Calculated properties

At the SevenNet-l3i5 (machine-learned potential) level, B1 SiC shows a bulk modulus K of 304 GPa. Experimentally, SiC (phase not stated) has a bulk modulus of 214 GPa (polycrystal, ultrasonic).
According to MACE-MPA-0 (machine-learned potential), ZrNb$_{5}$C$_{6}$ [C2/m] has a bulk modulus K of 320 GPa.
According to r2SCAN, SnS [Fm$\bar{3}$m] (using the SnSe cell parameters) has a bulk modulus K of 36 GPa. In experiments on unstrained SnS (Pnma), the bulk modulus is 38.68 GPa (polycrystal, 97% dense, ultrasonic speeds).
At the rVV10 level, face-centered cubic Cu shows a bulk modulus K of 137 GPa. As measured, Cu (Fm-3m) has a bulk modulus of 137 GPa.
According to MACE-MPA-0 (machine-learned potential), NbPtNi [Imm2] has a bulk modulus K of 218 GPa.
According to WC, rock salt ZrAs has a bulk modulus K of 133 GPa.
According to LDA, ordered In$_{0.5}$Ga$_{0.5}$S [R3m] has a bulk modulus K of 38 GPa.
At the LDA level, MgCdSe2 [P3m1] shows a bulk modulus K of 54 GPa.
At the PBEsol level, rutile WO$_{2}$ [P4$_{2}$/mnm] shows a bulk modulus K of 313 GPa.
At the PET-OMat-S (machine-learned potential) level, half-Heusler HfPtGe shows a bulk modulus K of 149 GPa.
At the PBE+D3(BJ) level, CaCdBr$_{4}$ [P2/m] shows a bulk modulus K of 17 GPa.
At the SevenNet-0 (machine-learned potential) level, RhCoCuNi [Cm] shows a bulk modulus K of 205 GPa.
At the PBE level, HAlO$_{2}$ [Pmn2$_{1}$] shows a bulk modulus K of 151 GPa. In the lab, it shows a bulk modulus of 162.9 GPa (single crystal, Brillouin scattering).
According to vdW-DF-C09, MgSnN2 [P3m1] has a bulk modulus K of 112 GPa.
According to PBEsol, InScZnO4 [R3m] has a bulk modulus K of 156 GPa.
At the PBE+D3(BJ) level, Cs2NaGaF6 [Fm-3m] shows a bulk modulus K of 39 GPa.
According to SevenNet-0 (machine-learned potential), La2YAlO6 [C2/m] has a bulk modulus K of 145 GPa.
According to GFN1-xTB (tight binding), GeSi$_{3}$C$_{3}$Sn [P3m1] has a bulk modulus K of 141 GPa.
At the PBEsol level, ordered Hf$_{0.25}$Zr$_{0.25}$Ti$_{0.5}$N [Pmmm] shows a bulk modulus K of 280 GPa.
According to GFN1-xTB (tight binding), SiGe [Cm] has a bulk modulus K of 77 GPa.
At the PET-OMAD-S (machine-learned potential) level, β′-AgZn [Pm$\bar{3}$m] shows a bulk modulus K of 107 GPa.
At the SevenNet-0 (machine-learned potential) level, face-centered cubic Zr shows a bulk modulus K of 90 GPa. In the lab, Zr (P63/mmc) shows a bulk modulus of 91 GPa (polycrystal, crystal bar).
According to PBE, Li$_{6}$CS [P$\bar{6}$m2] has a bulk modulus K of 38 GPa.
At the PET-OMAD-S (machine-learned potential) level, Cs2TiBrI5 [I4mm] shows a bulk modulus K of 12 GPa.
According to PBE, cubic SrSnO$_{3}$ has a bulk modulus K of 144 GPa.
At the PBEsol level, wurtzite CdSe shows a bulk modulus K of 52 GPa. In experiments on CdSe (P63mc), the bulk modulus is 53 GPa (wurtzite).
According to MACE-MPA-0+D3(BJ) (machine-learned potential), LaLuNb$_{2}$O$_{8}$ [C2] has a bulk modulus K of 137 GPa.
At the EAM (force field) level, CoNiCu$_{2}$ [Cmmm] shows a bulk modulus K of 146 GPa.
According to PBE, Nb3Si [Pm-3n] (on the lattice of Mo3Si) has a bulk modulus K of 293 GPa.
At the PBE level, AuS [P6$_{3}$mc] shows a bulk modulus K of 66 GPa.
According to Stillinger-Weber (force field), Cd4Zn4S3Te5 [P3m1] has a bulk modulus K of 60 GPa.
At the r2SCAN+rVV10 level, IrAl3 [Pmm2] shows a bulk modulus K of 167 GPa.